Calculated properties

rock-salt InN by WC -> incompressibility 172 GPa; vs expt.: bulk modulus 163 GPa (rock-salt, high-pressure phase, zero-pressure value, energy-dispersive XRD)
orthorhombic Ni5CoSi2Ge [Amm2, No. 38] by DFT (PBEsol) -> density ρ 8.140 g cm⁻³, average distance from each atom to its closest neighbor 2.331 Å, unit cell dimension a 2.704 Å, cell length b 11.21 Å, unit cell dimension c 6.481 Å, average first-shell bond length around the Ni site 2.496 Å
Ge2SSe, 2D sheet, biaxially strained in plane by -2% by WC -> CBM depth below vacuum 3.34 eV
orthorhombic SnSiO4 [Cmmm, No. 65], -1% isotropic strain within the (001) plane by DFT (PBEsol) -> electron band mass 0.28 m_e
fluorite-type CoSi2 [Fm-3m, No. 225], uniaxial [111] strain of -0.5% by DFT (PBEsol) -> density of states within about 0.2 eV of the Fermi energy 0.337 states/eV per atom, mean magnitude of the group velocity on the Fermi surface 7.606 10⁵ m/s, strain energy 0.259 meV atom⁻¹, σ (uniaxial, tension positive) -1.286 GPa
orthorhombic HfSi2O6 [C222, No. 21] by SevenNet-l3i5 (machine-learned potential) -> volume 17.2 Å³/atom
tetragonal SiWO5 [I4mm, No. 107] by PBE+D3(BJ)+SOC -> electron band mass 1.06 m_e
Pb2ScBiO6 [P4/mmm], at 1.5 GPa by r2SCAN meta-GGA -> calculated bandgap energy 0.18 eV
K2MnCoF6 [P4/mmm], +0.8% uniaxial strain along [100] by DFT-LDA (remark: not the ground state) -> net magnetic moment μ 0.77 μ_B/atom
rhombohedral RbAgBrI [R3m, No. 160] by DFT (PBE) -> density ρ 4.600 g cm⁻³, average distance from each atom to its closest neighbor 3.143 Å, unit cell dimension a 4.679 Å, unit cell dimension c 22.86 Å, ⟨d⟩ from the Rb site to its 6 NNs 3.547 Å
monoclinic Sn2Cu5Te7 [C2, No. 5], uniaxial [001] strain of -3% by PET-OMat-S (machine-learned potential) -> volume 28.5 Å³/atom
SmTe [P63/mmc], started as NiAs type by PET-OMat-S (machine-learned potential) -> incompressibility 58 GPa; vs expt.: SmTe (cubic, Fm-3m): bulk modulus 40 GPa
rhombohedral Ca6Mn3FeO12 [R32, No. 155] by PBE+U -> largest atomic spin magnetic moment 4.530 Bohr magnetons
tetragonal Ba2TaHfO6 [P4/mmm, No. 123] by MACE-MPA-0 (machine-learned potential) -> E_form -3.25 eV/atom
monoclinic YTaCl8 [P2, No. 3] by PBE+D3(BJ) -> calculated smallest valence-to-conduction band gap at the same k-point 2.073 eV
CoAg [P-6m2] by DFT (PBEsol) -> density ρ 10.03 g cm⁻³, average distance from each atom to its closest neighbor 2.667 Å, unit cell dimension a 2.667 Å, unit cell dimension c 4.485 Å, ⟨d⟩ from the Ag site to its 12 NNs 2.694 Å
cubic In4CN3 [Pm-3m, No. 221] by DFT (PBE) -> density of states within about 0.2 eV of the Fermi energy 0.332 states/eV per atom
trigonal In4Te2SeS [P3m1, No. 156], -1.5% isotropic strain within the (0001) plane by HSE06 hybrid DFT -> calculated smallest valence-to-conduction band gap at the same k-point 0.822 eV
tetragonal RbKHgO2 [I4mm, No. 107] by DFT (PBE) -> calculated smallest valence-to-conduction band gap at the same k-point 2.041 eV
tetragonal Ba2MnHgS4 [P4/mmm, No. 123], ferromagnetic by DFT (PBE) -> volume 30.1 Å³/atom
ZnTiIr2 [Fm-3m], -1.6% biaxial strain in the (111) plane by PW91 (remark: doubtful) -> density of states within about 0.2 eV of the Fermi energy 0.100 states/eV per atom
rhombohedral Al7P3As2Sb2 [R3m, No. 160], -3% isotropic strain within the (0001) plane by DFT (PBEsol) -> volume 22.5 Å³/atom
HfO2 [P42/nmc], +4.5% shear strain between [001] and [100] by HSE06@PBE -> calculated smallest valence-to-conduction band gap at the same k-point 6.649 eV; vs expt.: unstrained HfO2 (monoclinic, P21/c): smallest direct gap 5.61 eV (powder, 300 K, diffuse reflectance)
tetragonal LaBiGa2O6 [P4/mmm, No. 123] by DFT (PBE) -> unit cell dimension a 3.911 Å, unit cell dimension c 7.810 Å, density ρ 8.109 g cm⁻³, average distance from each atom to its closest neighbor 2.114 Å, smallest first-neighbour distance of bismuth 2.765 Å, distance from bismuth to the furthest atom in its first coordination sphere 2.769 Å
orthorhombic CoNiGe2 [Pmn21, No. 31], in the CoNiSi2 lattice by DFT (PBEsol) -> density of states within about 0.2 eV of the Fermi energy 0.357 states/eV per atom
rhombohedral SnSi4C5 [R3m, No. 160] by WC -> calculated bandgap energy 0.98 eV
BaSrSi4 [P2/m] by rSCAN -> density of states within about 0.2 eV of the Fermi energy 0.234 states/eV per atom
Bi2Te3, sheet by HSEsol -> calculated bandgap energy 1.34 eV
hexagonal Mn3Ir [P63/mmc, No. 194] by PET-OMAD-S (machine-learned potential) (remark: without LO-TO splitting) -> highest Γ-point phonon frequency 282 cm-1
rhombohedral Pb2HfZrO6 [R3m, No. 160] by DFT (PBEsol) -> hole conductivity effective mass (directional harmonic mean) 0.838 m_e, shear modulus (VRH average) 60.73 GPa, Hill-averaged Young's modulus 158.9 GPa, C11 246.9 GPa, C12 106.8 GPa
HfSnS2Se2 [P3m1] by GLLB-SC -> hole conductivity effective mass (directional harmonic mean) 0.420 m_e
α-cristobalite SiO2 [P41212, No. 92] by DFT (PBEsol) -> hole conductivity effective mass (directional harmonic mean) 1.787 m_e